Computed values

RbTlI₆ in Pmn2₁, No. 31 | HSE06 hybrid DFT | calculated energy band gap: 2.33 eV
Ca2InSbSe4 in Cmmm | HSE06 hybrid DFT | calculated energy band gap: 0.00 eV
Rb₂Ca₂W₃O₁₂ in P2₁3, No. 198 | HSE06 hybrid DFT | calculated energy band gap: 5.96 eV
NaSc(SO₄)₂ in C2/m, No. 12 | DD-r2SCANH | calculated energy band gap: 8.82 eV
Li₃PH₂ in Pmc2₁, No. 26 | r2SCAN+rVV10 | calculated energy band gap: 2.40 eV
low-temperature Ru₂Ge₃ | HSE06 hybrid DFT | calculated energy band gap: 0.87 eV [lab value: band gap 0.52 eV (orthorhombic, resistivity vs temperature)]
Rb2HfI4Br2 in I4/mmm | r2SCAN meta-GGA | calculated energy band gap: 2.52 eV
K₂PdTe₂ in Immm, No. 71 | DD-RSH-CAM with spin-orbit coupling | calculated energy band gap: 1.35 eV
Ni3CdInS2 in R-3m | r2SCAN meta-GGA | calculated energy band gap: 0.00 eV
K2Ge(OH)6 in R-3 | HSE06 hybrid DFT | calculated energy band gap: 6.27 eV
InCl3 in P63/mcm | HSE06 hybrid DFT | calculated energy band gap: 4.65 eV
PbB₂O₃F₂ in P31m, No. 157 | DD-r2SCANH with spin-orbit coupling | calculated energy band gap: 7.67 eV
Tl₃(TeO₃)F in R3m, No. 160 | HSE06 hybrid DFT | calculated energy band gap: 2.52 eV
Ca₂Tl₅Sb in P4/mmm, No. 123 | r2SCAN meta-GGA | calculated energy band gap: 0.00 eV
CsBiF6 in R-3 | HSE06 hybrid DFT | calculated energy band gap: 5.40 eV
KNa₂B₃O₆ in Cc, No. 9, NSP calculation | r2SCAN meta-GGA | calculated energy band gap: 4.82 eV
KAsF₆ in R3̄, No. 148 | HSE06 hybrid DFT | calculated energy band gap: 8.15 eV
Na4CuAuAs2 in C2/m | r2SCAN+rVV10 | calculated energy band gap: 0.65 eV
Zn₂As₂O₇ in C2/m, No. 12 | HSE06 hybrid DFT | calculated energy band gap: 4.22 eV
SrAl₂O₄ in I422, No. 97 | r2SCAN meta-GGA | calculated energy band gap: 5.16 eV [lab value: SrAl2O4 (P21): band gap 6.5 eV]
BaNiO₂ in Cmcm, No. 63 | r2SCAN+U+rVV10 | calculated energy band gap: 1.64 eV
CsMgBr3 in P63/mmc | r2SCAN meta-GGA | calculated energy band gap: 4.93 eV
BaGaSi in P6̄m2, No. 187 | r2SCAN meta-GGA | calculated energy band gap: 0.00 eV
SiICl in P2₁/m, No. 11 | r2SCAN+rVV10 | calculated energy band gap: 1.40 eV